trigonal ordered In0.25Ga0.75Se0.625S0.375 (space group No. 156)
functional: DFT (LDA)
remark: doubtful: it includes the strain energy of another functional's geometry
formation energy: -0.57 eV per atom

orthorhombic NbPt2Si3 (space group No. 26)
functional: PET-OMAD-S (machine-learned potential)
bulk modulus: 182 GPa

YInGa2O6 (space group Cm), +2.4% uniaxial strain along [100], other dimensions held
functional: DFT-PBE
energy relative to the unstrained cell: 3.169 meV/atom
uniaxial stress, positive in tension: 3.604 GPa

rhombohedral Ba3AsPO8 (space group No. 160)
functional: DFT-PBE
hole mass (harmonic mean over directions): 2.774 m_e

cubic Ba2AgSb (space group No. 225), +1% biaxial strain in the (110) plane
functional: DFT (r2SCAN)
volume: 36.8 Å³ per atom

hexagonal CeHgSn (space group No. 186)
functional: PBE+D3
remark: doubtful: it includes the strain energy of another functional's geometry
formation energy: -0.39 eV per atom

Ruddlesden-Popper Sr2TiO4 (space group I4/mmm), +1% biaxial strain in the (110) plane
functional: DFT-PBE
lattice constant a: 3.932 Å
lattice constant c: 12.81 Å
density: 4.818 g/cm³
mean distance to the nearest neighbour: 2.140 Å
shortest distance from Ti to its first shell of neighbours: 1.966 Å
longest distance from Ti to its first shell of neighbours: 2.015 Å
lab value: unstrained Sr2TiO4 (I4/mmm): a = 3.884, c = 12.589 Å (295 K, powder XRD), density 4.7 g/cm³

orthorhombic RuSeTe (space group No. 31)
functional: PET-MAD-S 1.6 (machine-learned potential)
volume: 20.8 Å³ per atom

orthorhombic WZrSe4 (space group No. 31)
functional: DFT (LDA)
density of states within about 0.4 eV of the Fermi level: 0.531 states/eV per atom

hexagonal ordered W0.5Mo0.5S2 (space group No. 187)
functional: PET-OMAD-S+D3(BJ) (machine-learned potential)
remark: without LO-TO splitting
highest zone-center phonon: 468 cm⁻¹

monoclinic AlB7N6P2 (space group No. 8)
functional: PBE0@PBE
calculated band gap: 2.25 eV

tetragonal ZrTaCN (space group No. 123)
functional: DFT (r2SCAN)
calculated band gap: 0.00 eV

tetragonal ordered Hf0.5Zr0.5Ge0.5Si0.5O4 (space group No. 82)
functional: DFT-PBEsol
bulk modulus: 237 GPa

BeGeAs2 (space group R3m)
functional: rSCAN
calculated band gap: 0.00 eV

monoclinic Cs2CdZnO3 (space group No. 7), +1% biaxial strain in the (100) plane
functional: DFT-PBEsol
lattice constant a: 6.228 Å
lattice constant b: 6.575 Å
lattice constant c: 7.026 Å
density: 6.266 g/cm³
mean distance to the nearest neighbour: 2.265 Å
shortest distance from Cs to its first shell of neighbours: 2.782 Å

orthorhombic La3Si2N3O4 (space group No. 71)
functional: MACE-MPA-0 (machine-learned potential)
remark: without LO-TO splitting
highest zone-center phonon: 902 cm⁻¹

rhombohedral In3BP2As2 (space group No. 160)
functional: DFT-PBE
lowest optical phonon at the zone centre (negative if imaginary): 36.92 cm⁻¹

orthorhombic InLi3O2 (space group No. 67)
functional: r2SCAN+D4
formation energy: -1.34 eV per atom

trigonal Al2B4N5As (space group No. 156), at 6 GPa
functional: PBEsol+D3(BJ)
density of states within about 0.4 eV of the Fermi level: 0.167 states/eV per atom

cubic Li2PtIn (space group No. 216)
functional: DFT (LDA)
volume: 15.0 Å³ per atom

cubic FeSi (space group No. 198), on the lattice of RuSi
functional: LAK
magnetic moment: 1.04 μB per atom
lab value: unstrained FeSi (phase not stated): saturation moment per atom 0.1 μB (5 K, disordered alloy, per Fe atom, magnetisation measurements)

trigonal YCr3ZnO8 (space group No. 156)
functional: DFT (r2SCAN)
magnetic moment: 0.54 μB per atom

Pd2In7Sn3 (space group P3m1)
functional: DFT-PBEsol
volume: 24.8 Å³ per atom

tetragonal PbSiGe2 (space group No. 115), +1% biaxial strain in the (001) plane
functional: PET-MAD-S 1.6 (machine-learned potential)
energy relative to the unstrained cell: 1.470 meV/atom
mean in-plane stress, positive in tension: 0.891 GPa

trigonal BaMg2P2 (space group No. 164), +2.4% biaxial strain in the (10-10) plane, other dimensions held
functional: MACE-MPA-0+D3(BJ) (machine-learned potential)
energy relative to the unstrained cell: 12.41 meV/atom
mean in-plane stress, positive in tension: 3.242 GPa

hexagonal ordered CoP0.5Sb0.5 (space group No. 187)
functional: DFT (LDA)
density of states within about 0.2 eV of the Fermi level: 0.662 states/eV per atom
mean Fermi velocity: 4.483 10⁵ m/s

ScGaAl2N4 (space group Pm)
functional: DFT-PBE
volume: 11.9 Å³ per atom

tetragonal Mn2CuAuIn8 (space group No. 89), +1% uniaxial strain along [110]
functional: PET-OMat-S (machine-learned potential)
volume: 20.8 Å³ per atom

rhombohedral CsLaCl4 (space group No. 166), at 6 GPa
functional: rSCAN
volume: 28.6 Å³ per atom

tetragonal BaCrO2 (space group No. 123), -3% biaxial strain in the (001) plane
functional: DFT-PBE
largest spin moment on one atom: 2.541 μB
energy relative to the unstrained cell: 19.70 meV/atom
mean in-plane stress, positive in tension: -6.120 GPa

4H-SiC (space group P63mc), at 5 GPa
functional: WC
calculated band gap: 2.15 eV
lab value: SiC (4H, P63mc) at ambient pressure: band gap 3.23 eV (300 K)

Cd3MnAs2I2 (space group P3m1), +2% uniaxial strain along [1-100], other dimensions held
functional: MACE-MPA-0 (machine-learned potential)
energy relative to the unstrained cell: 1.302 meV/atom
uniaxial stress, positive in tension: 0.747 GPa